At the vdW-DF3-opt2 level, monoclinic TaNi3 shows an E_f of -0.4 eV per atom.
According to r2SCAN, corrected for spin-orbit coupling, Cs2AgBiCl6 double perovskite has an E_f of -1.5 eV per atom.
According to r²SCAN, tetragonal BiCuOSe (space group P4/nmm, no. 129) has an E_f of -0.7 eV per atom.
According to optB86b-vdW, cubic Laves phase HfCo2 has an E_f of -0.4 eV per atom. When it is measured, the formation enthalpy is -118.2 kJ/mol (298 K, direct synthesis calorimetry).
According to PET-OMat (a learned potential that was trained on PBE), at its own relaxed structure and not DFT's, WAl4 (space group Cm) has an E_f of -0.1 eV per atom.
At the RPA level, CsCl-type ZrRu (on the r2SCAN structure) (remark: from hcp Zr) shows an E_f of -0.7 eV per atom. In the lab, it shows a formation enthalpy of -137 kJ/mol (calorimetry).
According to vdW-DF-cx, B19 MoPt has an E_f of -0.4 eV per atom.
At the PBEsol level, C40 NbSi2 (space group P6_222, no. 180) shows an E_f of -0.7 eV per atom. In experiments on it, the formation enthalpy is -32.1 kcal/mol (298 K).
At the r2SCAN+D4 level, orthorhombic Pb3(B3O7)(NO3) (space group Pnma, no. 62) shows an E_f of -1.8 eV per atom.
At the PET-MAD (a learned potential that was trained on r2SCAN), at its own relaxed structure and not DFT's level, α-SnS (space group Pnma, no. 62) shows an E_f of -0.5 eV per atom. Experiment gives it a formation enthalpy of -100 kJ/mol (298 K).
According to PBE, Sc2Co (space group I4/mcm) has an E_f of -0.3 eV per atom. When it is measured, the formation enthalpy is -80.2 kJ/mol (give or take 0.02, by direct synthesis calorimetry).
At the LDA level, rhombohedral Be2SiO4 (space group R-3, no. 148) shows an E_f of -3.1 eV per atom. When it is measured, the formation enthalpy is -2149.3 kJ/mol (phenacite, 298 K).
At the BEEF-vdW level, Li2O (space group Fm-3m) shows an E_f of -1.9 eV per atom. In experiments on it, the formation enthalpy is -2.058 eV/atom (fluorite type, 298 K).
According to rev-vdW-DF2, cubic K2Hg(CN)4 (space group Fd-3m, no. 227) has an E_f of 0.0 eV per atom. When it is measured, the formation enthalpy is -32.2 kJ/mol.
According to optB86b-vdW, monoclinic Ba2B6O9(OH)4 (space group P2_1, no. 4) has an E_f of -2.4 eV per atom.
According to HSE06+D3, TeI4 (space group I41/amd) has an E_f of -0.1 eV per atom. When TeI4 (phase not stated) is measured, the formation enthalpy is -45.18 kJ/mol (298.15 K, vapour pressure).
At the revTPSS level, tetragonal CsInCl3 (space group I4/m, no. 87) shows an E_f of -1.5 eV per atom.
According to HSE06+D3, Bi2I4O13 (space group P212121) has an E_f of -0.5 eV per atom.
According to rVV10, Tl2SeO4 (space group Pnma) has an E_f of -0.9 eV per atom. When it is measured, the formation enthalpy is -635.8 kJ/mol (298.15 K, solubility measurements).
According to PBE+D3, BiTeI (space group P3m1) has an E_f of -0.4 eV per atom. As measured, it has a formation enthalpy of -82.58 kJ/mol (298 K, EMF data of Aliev and Babanly 2008).
According to HSE06, orthorhombic IrSe2 (space group Pnma, no. 62) has an E_f of -0.5 eV per atom.
At the BEEF-vdW, with its ensemble's spread level, rutile OsO2 shows an E_f of -0.9 eV per atom. Measurements on it find a formation enthalpy of -70.4 kcal/mol, or -1.02 eV/atom (298 K).
According to r2SCAN, corrected for spin-orbit coupling, zinc-blende ZnTe has an E_f of -0.6 eV per atom. When it is measured, the formation enthalpy is -119 kJ/mol (at 298 K).
At the r²SCAN level, isoferroplatinum (FePt3) shows an E_f of -0.3 eV per atom. In experiments on it, the formation enthalpy is -82.78 kJ/mol (high-temperature direct synthesis calorimetry).
According to r²SCAN, high-temperature GeS2 has an E_f of -0.4 eV per atom. Experiment gives it a formation enthalpy of -125 kJ/mol (at 298 K, by fluorine bomb calorimetry).
At the HSEsol level, triclinic FeGe(OH)6 (space group P1, no. 1) shows an E_f of -1.4 eV per atom.
At the BLYP level, L21 Pd2ZrSn shows an E_f of -0.6 eV per atom.
At the HSE06 level, demicheleite-(Br) (BiSBr) (space group Pnma) shows an E_f of -0.6 eV per atom. Experiment gives it a formation enthalpy of -168.2 kJ/mol, or -0.5811 eV/atom (powder, 298 K, decomposition pressure measurements).
According to r2SCAN+U, Ni2Mo3O8 (space group P63mc) has an E_f of -1.7 eV per atom.
According to vdW-DF3-opt2, monoclinic Ba6BiB3S12 (space group P2_1/c, no. 14) has an E_f of -1.5 eV per atom.
At the r2SCANh level, hexagonal PbTaSe2 (space group P-6m2, no. 187) shows an E_f of -0.8 eV per atom.
At the PBE+D3 level, cubic Fe3Si (space group Fm-3m, no. 225) shows an E_f of -0.4 eV per atom. Experiment gives it a formation enthalpy of -93.8 kJ/mol (298 K).